How well do first-principles methods describe Ti2CuSb3 (P-4m2)?

Volume
- calculated, PET-OMAD-S (machine-learned potential): 19.15 Å³/atom
- calculated, SG4: 19.05 Å³/atom
- calculated, PBE: 20 Å³/atom
- calculated, r2SCAN: 19.75 Å³/atom
- calculated, r²SCAN+rVV10: 19.51 Å³/atom
- calculated, SCAN+rVV10: 19.21 Å³/atom
- calculated, WC: 19.19 Å³/atom
- calculated, r²SCAN+SOC: 19.74 Å³/atom
- calculated, LDA: 18.93 Å³/atom
- calculated, HSE06: 19.55 Å³/atom
- calculated, PBEsol: 19.13 Å³/atom
- lab: 22.18 Å³/atom (diffraction)

Lattice constant a
- calculated, r2SCAN: 3.79 Å
- lab: 3.924 Å (diffraction)

Lattice constant c
- calculated, r2SCAN: 8.253 Å
- lab: 8.645 Å (diffraction)